Calculated properties

L10 FeNi (P4/mmm), at p = 9 GPa
functional: EAM (force field)
remark: without LO-TO splitting
highest zone-center phonon: 336 cm-1

ordered W0.5Mo0.5O2 (P-6m2), -1% (0001) biaxial strain
functional: PBE+D3(BJ)
volume: 11 Å³/atom

C2SiTi3 (P6_3/mmc)
functional: DFT (PBEsol)
volume: 12 Å³/atom
experiment: volume 12.06 Å³/atom (diffraction)

CoIr2Si6 (P-3m1)
functional: PET-OMat-S (machine-learned potential)
bulk modulus: 172 GPa

Au2InSn (P4mm), at 4 GPa
functional: DFT (PBEsol)
volume: 21 Å³/atom

ordered Sc0.5In0.5N (P4/mmm), uniaxial strain ε = +1% along [110]
functional: PET-MAD-S 1.6 (machine-learned potential)
remark: without LO-TO splitting
highest zone-center phonon: 523 cm-1

F2HLi (R-3m), +2% (0001) biaxial strain, out-of-plane dimension fixed
functional: DFT (PBE)
energy relative to the unstrained cell: 0.823 meV/atom
mean in-plane stress, positive in tension: 1.631 GPa

Ba2BiO6Ta (R-3), -2% (0001) biaxial strain
functional: DFT (PBEsol)
calculated smallest direct gap: 2.595 eV
experiment: Ba2BiO6Ta (R-3): band gap 3.2 eV (film, 40 nm, optical absorption)

LuTe3, sheet
functional: r2SCAN+SOC
calculated band gap: 0.0 eV

Lu4O4Se4Ti (C2/m)
functional: DFT (PBE)
volume: 18 Å³/atom

MnVO3 (R-3), at 3 GPa
functional: DFT (PBEsol)
largest spin moment on one atom: 3.884 μB

Ba2EuSi6 (P-3m1)
functional: PET-OMat-S (machine-learned potential)
shear modulus (Hill average): 30.05 GPa
Young's modulus (Hill average): 75.81 GPa
elastic constant C11: 99.76 GPa
elastic constant C12: 46.91 GPa
elastic constant C13: 32.51 GPa
elastic constant C33: 67.74 GPa